DFT results

With PBEsol+DMFT, we obtain for MnSe4W (space group C2/m) a maximum dynamically screened moment of a d shell in the paramagnetic state of 2.807 μ_B and a max. d-shell μ_inst of 3.145 μ_B.
With evGW@r²SCAN, we obtain for BaO3Zr (space group I4/mcm) a strong-absorption onset (α = 10 μm⁻¹) of 6.035 eV, a R(589 nm) of 12.32 %, a real refractive index (589 nm) of 2.082, an extinction coefficient at 589 nm of 0.000, a real refractive index (193 nm) of 2.748 and an extinction coefficient at 193 nm of 0.291.
With PET-OMat-S (machine-learned potential), we obtain for Cl3CsIIn2Tl (space group Pm) (remark: doubtful: it relaxed to a cell whose proportions differ from the given one's by over 8%; without LO-TO splitting) a highest phonon wavenumber at q = 0 (without LO–TO splitting) of 138 cm^-1.
With MACE-MPA-0 (machine-learned potential), we obtain for Cu2MnNi5 (space group I4/mmm) a lowest zone-center optical phonon frequency (negative if imaginary) of 135.9 cm^-1.
With PBEsol, we obtain for Hg2MgSe5Zn2 (space group R3m) (at the lattice parameters of CdHg2Zn2Se5) a compression modulus of 50 GPa.
Calculations on infinite-layer NiO2Y with HSE06 (remark: doubtful) yield a net magnetization of 0.23 μ_B/atom.
With PBEsol+DMFT, we obtain for NbW7 (space group P4/mmm) a maximum dynamically screened moment of a d shell in the paramagnetic state of 0.041 μ_B, a max. d-shell μ_inst of 1.692 μ_B and a quasiparticle mass renormalization of 1.009.
Calculations on BaMn2Ge2 (space group I4/mmm) (spins alternating (001) planes) with PBEsol yield a unit cell dimension a of 4.043 Å, a c of 12.40 Å, a ρ of 6.431 g cm⁻³ and an average nearest-neighbor distance of 2.594 Å. When BaMn2Ge2 (I4/mmm) is measured, a = 4.473, c = 10.98 Å (270 K, neutron powder diffraction).
With rev-vdW-DF2, we obtain for HfS5TeZr2 (space group P1) ((001) plane strained biaxially by +2%, remaining dimensions unchanged) a directionally averaged hole effective mass (harmonic mean) of 0.746 m0, an elastic strain energy of 7.814 meV/atom and a direction-averaged in-plane stress σ_ip (positive for tension) of 2.611 GPa.
With PBEsol, we obtain for Cd2TiZn (space group P4/mmm) (at the lattice parameters of TiZnIn2) a calculated E_gap of 0.00 eV.
Calculations on RhTeZn (space group F-43m) with PET-OMAD-S (machine-learned potential) yield a cell volume per atom of 19.0 Å³ per atom.
Calculations on Ga2Li2S6Si (space group Cc) with r²SCAN+D3(BJ)-ATM yield a directionally averaged hole effective mass (harmonic mean) of 0.916 m0.